Simulation summary

ZnHgMgTe₃ (No. 156), (11-20) surface, 11.2 Å thick layer by HSE06 -> E_vac − E_CBM 3.7 eV
GeSiO₄ (No. 20) by MACE-MPA-0 (machine-learned potential) -> maximum phonon frequency at Γ (simulation cell) 1064 1/cm
Na₅C₃N₆ (No. 229), H_C defect, on 1 of 6 sublattice sites by optB86b-vdW (remark: doubtful) -> DOS within ~0.4 eV of E_F 0.591 states/eV per atom
cubic TaC, neutral Vac_C defect, Ta-rich limit, 32-atom supercell by PET-OMAD-S (machine-learned potential) -> E_form -0.9 eV
TaScC₂ (No. 166), (11-20) surface, 9.5 Å thick layer by PBE -> E_vac − E_F 3.6 eV
SnGeS₂ (No. 8) by PBE -> smallest interatomic separation 2.546 Å
Cd₃Pd (No. 221), Cu_Pd defect, on 1 of 8 sublattice sites by PBEsol (remark: doubtful) -> DOS within ~0.4 eV of E_F 0.319 states/eV per atom
ThCr2Si2-type Zn₂BaP₂, (100) surface, 4.0 Å thick layer by r2SCAN -> ionization potential 3.6 eV; vs experiment: Zn2BaP2 (I4/mmm): ionisation energy 4.9 eV (powder, photoelectron yield spectroscopy)
Cd₂P₃Cl (No. 15), (001) surface, 3.8 Å thick layer by PBEsol -> E_vac − E_CBM 3.4 eV
Ag3Li2Cd (P-3m1) by PBE+D3(BJ) (remark: doubtful: it includes the strain energy of another functional's geometry) -> formation energy from the elements -0.2 eV/atom
In₃AsSb₂ (No. 156), (11-20) surface, 6.8 Å thick layer by LDA (remark: doubtful: it includes the strain energy of another functional's geometry) -> γ_surf 0.6 J/m2
Ga₈Se₇S (No. 156), As_Se defect (site 4 of 7), As doping level: 14.3% by vdW-DF-cx (remark: doubtful) -> net magnetic moment of the simulation cell (spin only) 0.097 Bohr magnetons, highest spin moment of any atom 0.020 Bohr magnetons
CdHgZnTe3 (Imm2), (010) surface, 6.9 Å film by PBE -> γ_surf 0.2 J/m2
β-Ge₃N₄, (0001) surface, 4.6 Å thick layer by PBE -> calculated direct gap E_g,dir 0.472 eV
Si5C3Ge2 (Cm), P substituting for Si (site 5 of 5), 1 in 15 by rev-vdW-DF2 (remark: doubtful: it includes the strain energy of another functional's geometry) -> energy of substitution 0.3 eV
NiMo, (110)-cut slab, t_film ≈ 11 Å, surface ∥ parent {100}_cubic by PBEsol -> DOS within ~0.2 eV of E_F 1.020 states/eV per atom
GaInCdSe₄ (No. 82) by PET-OMAD-S (machine-learned potential) -> arithmetic mean of the Voigt and Reuss shear moduli 17.69 GPa, Hill-averaged Young's modulus 44.89 GPa, elastic constant C11 46.33 GPa, elastic constant C12 26.08 GPa, elastic constant C13 25.05 GPa, elastic constant C33 46.09 GPa
Ti2Ru2IrRhAl2 (I4mm) by PBEsol -> DOS within ~0.4 eV of E_F 0.289 states/eV per atom
low cristobalite (SiO₂), (100) surface, 7.5 Å thick layer by LDA (remark: doubtful: it includes the strain energy of another functional's geometry) -> γ_surf 0.5 J/m2; vs experiment: SiO2 (amorphous): mean surface energy 0.26 J/m² (siloxane (Si-O-Si) surface)
GaLiO₂ (No. 92), (001) surface, 4.8 Å thick layer by LDA -> ionization potential 6.3 eV
YGaAl2N4 (P-42m), neutral Ga-on-Al antisite, 32-atom cell, from the pure elements by PBEsol -> E_form 1.6 eV
Pd₂TeS₃ (No. 4), (001) surface, 12.4 Å thick layer by r2SCAN (remark: doubtful: the cells may differ in a second way, such as a distortion that only some of them made, so their differences needn't come from the stated change) -> E_vac − E_F 4.9 eV
NbW4 (R-3m), Ta substituting for Nb, 25% Ta by PBEsol -> DOS within ~0.4 eV of E_F 0.427 states/eV per atom
ZrHf₉ (No. 187), neutral Vac_Zr defect, 40 atoms/cell by LDA -> DOS within ~0.4 eV of E_F 0.940 states/eV per atom